- Hf₂MnIr [Fm3̄m, cubic]: GGA-PBEsol computed band gap 0.0 eV
- SrSm2FeSe5 [I4/mcm], (112) surface: r²SCAN (remark: on (112), C next to Fe, O to Fe and Sm) barrier to splitting gaseous CO2 in r2SCAN 1.304 eV, energy of CO2's fragments side by side in r2SCAN 0.88 eV, transition-state energy for splitting CO2 in r2SCAN 1.30 eV
- MgSnO₃ (magnesium metastannate) [Cmcm, orthorhombic], (011) facet: r²SCAN ionization energy 6.9 eV
- shandite-type Co₃InSnS₂: r2SCAN+rVV10 bulk modulus 120 GPa
- Ca₂V₃O₈ [C2/m, monoclinic]: r2SCAN+rVV10 electrons' distance to the next band at their edge 0.71 eV, holes' least distance to the next band, among the states near their edge 0.05 eV, hole mass in the lightest direction 2.32 mₑ, distance from the holes' edge to the other spin's 2.21 eV, holes' distance to the next band at their edge 0.22 eV
- YSc₃O₆ [Ia3̄, cubic]: r²SCAN elongation of the equilibrium shape 1, flatness of the equilibrium shape 1, share of the equilibrium shape on its main form of face 100 %, mean surface energy of the equilibrium shape 1.07 J/m², formation energy of a 5 nm particle -3.710 eV per atom, sphericity of the equilibrium shape 0.846
- CaGa₄O₇ [C2/c, monoclinic]: r²SCAN density 4.41 g/cm³, energy above competing phases -2 meV/atom, cohesive energy 5.08 eV/atom
- C40 CrSi2 [P6222]: r²SCAN computed least direct gap 0.79 eV; vs observed: smallest direct gap 0.67 eV (optical absorption)
- Fe3Rh4Ge [P4/mmm], (112) surface: RPBE adsorption energy of H by RPBE -0.54 eV, adsorption energy of S by RPBE -1.878 eV, adsorption energy of H less that of S by RPBE 1.34 eV
- Mg3CdS4 [Pmn21]: r²SCAN bulk modulus 60 GPa
- In₃AsSe₆ [P1̄, triclinic], neutral selenium vacancy (V(Se)): HSE06+D3 change of the net moment by a vacancy 0.00 μB
- Zr₅Sb₃P [P6₃/mcm, hexagonal]: r²SCAN formation energy -1.0 eV/atom
- Sc3ZrO6 [P21/m]: r²SCAN volume 11 Å³/atom
- C40 niobium disilicide [P6₂22, hexagonal]: GGA-PBEsol volume 14 Å³/atom; vs observed: volume 14.60 Å³/atom (diffraction)
- MgBeSe₂ [I4̄2d, tetragonal]: r²SCAN electronic permittivity by r2SCAN 4.94
- Cu2MgSnSe4 [I-4]: r2SCAN+rVV10, without spin-orbit coupling, averaged at 300 K, over all directions mean hole mass 0.89 mₑ
- HfVW [Imma, orthorhombic], (031) facet: r²SCAN work function 3.6 eV
- ordered ZrSe₁.₅S₁.₅ [Pm, monoclinic]: HSE06+D3 formation energy -1.3 eV/atom
- PdPt15Se16 [Fmmm]: r²SCAN net magnetic moment 0.0 μB/atom
- Nb3S4 [P63/m], (12-30) surface: r2SCAN+rVV10 surface energy 1.1 J/m2
- K₂ZnTiO₄ [Pca2₁, orthorhombic]: HSE computed band gap 5.4 eV
- Y2ZrN [Immm]: r²SCAN shear modulus 32 GPa, Young's modulus 85 GPa
- ordered CdSe₀.₇₅S₀.₂₅ [Pmn2₁, orthorhombic]: r²SCAN bulk modulus 53 GPa
- CaY₁₆Zn₇S₃₂ [P4̄3m, cubic]: r2SCANh formation energy -2.0 eV/atom